Computed values

In the lab, unstrained SnSe2 (P-3m1) shows a volume of 25.64 Å³/atom (diffraction). At the r2SCAN+rVV10 level, 1T-SnSe2 (+2.25% [11-20] uniaxial strain) shows a volume of 26.6 Å³ per atom.

According to MACE-MPA-0 (machine-learned potential), ZnCuMn4O8 (space group F-43m) has a volume of 11.2 Å³ per atom.

When unstrained Ni3Sn4 (C2/m) is measured, the volume is 17.86 Å³/atom (diffraction). According to DFT-PBE, Ni3Sn4 (space group C2/m) (-1% [010] uniaxial strain) has a volume of 18.3 Å³ per atom.

According to SevenNet-l3i5 (machine-learned potential), Pt3Cu3SnSb (space group Pmm2) has a volume of 15.9 Å³ per atom.

According to optB88-vdW, Sn2S3Se (space group P3m1) (under an applied pressure of 4 GPa) has a volume of 22.3 Å³ per atom.

According to EAM (force field), Fe5Ni2 (space group C2/m) (biaxial ε_∥ = -1.2%, (001) plane) has a volume of 10.8 Å³ per atom.

Measurements on Pd (Fm-3m) find a volume of 14.71 Å³/atom (diffraction). At the DFT (LDA) level, Pd shows a volume of 14.2 Å³ per atom.

According to DFT-PBEsol, CGeSi (space group Imma) has a volume of 14.7 Å³ per atom.

According to DFT-PBEsol, ZrGeTiSiO8 (space group I-4m2) (at 10 GPa) has a volume of 10.4 Å³ per atom.

According to vdW-DF-C09, Na2BiNbO6 (space group R3) has a volume of 12.8 Å³ per atom.

According to PBE+U, MnInFeO4 (space group Imma) has a volume of 12.6 Å³ per atom.

According to DFT (r2SCAN), Sc3AlN4 (space group Cmmm) has a volume of 10.7 Å³ per atom.

According to PET-OMat-S (machine-learned potential), CdMnSSe (space group R3m) has a volume of 20.6 Å³ per atom.

At the PW91 level, wurtzite SiGe shows a volume of 22.1 Å³ per atom.

At the DFT-PBEsol level, Si3C2Ge (space group P3m1) (under an applied pressure of 15 GPa) shows a volume of 11.9 Å³ per atom.

Experiment gives unstrained Mg (P63/mmc) a volume of 23.79 Å³/atom (diffraction). According to MEAM (force field), hcp Mg (space group P63/mmc) (-2.4% biaxial strain in the (11-20) plane) has a volume of 22.6 Å³ per atom.

At the DFT (r2SCAN) level, InGaNSb (space group Pmm2) shows a volume of 21.0 Å³ per atom.

At the MACE-MPA-0 (machine-learned potential) level, rock-salt HfC (space group Fm-3m) (at 15 GPa) shows a volume of 12.0 Å³ per atom.

Experiment gives Ti (P63/mmc) a volume of 17.66 Å³/atom (diffraction). According to DFT-PBE, Ti (space group Fm-3m) has a volume of 17.3 Å³ per atom.

According to DFT-PBE, AlB5N6 (space group P3m1) has a volume of 6.7 Å³ per atom.

At the PBE+D3(BJ) level, In2SeS (space group P-3m1) shows a volume of 27.9 Å³ per atom.

According to rigid-ion Morse (force field), SnSi3O8 (space group P3) has a volume of 18.5 Å³ per atom.

According to DFT-PBE, TiSiC2 (space group P63mc) has a volume of 11.8 Å³ per atom.

According to GFN1-xTB (tight binding), Ga3AlAs4 (space group Pc) has a volume of 23.4 Å³ per atom.

At the MACE-MPA-0 (machine-learned potential) level, CdZnTe2 (space group P3m1) (-1% [11-20] uniaxial strain) shows a volume of 33.1 Å³ per atom.

At the PBE+U level, CdCr3Mn4O12 (space group R-3) shows a volume of 10.5 Å³ per atom.

At the PET-MAD-S 1.6 (machine-learned potential) level, Pb3HfNb2O9 (space group Cmmm) shows a volume of 13.6 Å³ per atom.

At the CHGNet 0.3.0 (machine-learned potential) level, C11b Cr2Al (+1% [110] uniaxial strain) shows a volume of 12.6 Å³ per atom.

According to vdW-DF2, Mo2S3Se (space group Pm) has a volume of 20.9 Å³ per atom.

At the PBE+D3(BJ) level, Zr2WMoS8 (space group P3m1) shows a volume of 19.3 Å³ per atom.

At the DFT-PBEsol level, Hf2ZrTiO8 (space group Pmm2) shows a volume of 10.6 Å³ per atom.

At the DFT (r2SCAN) level, Sr2Sn2O5Te (space group I422) (under an applied pressure of 2 GPa) shows a volume of 16.3 Å³ per atom.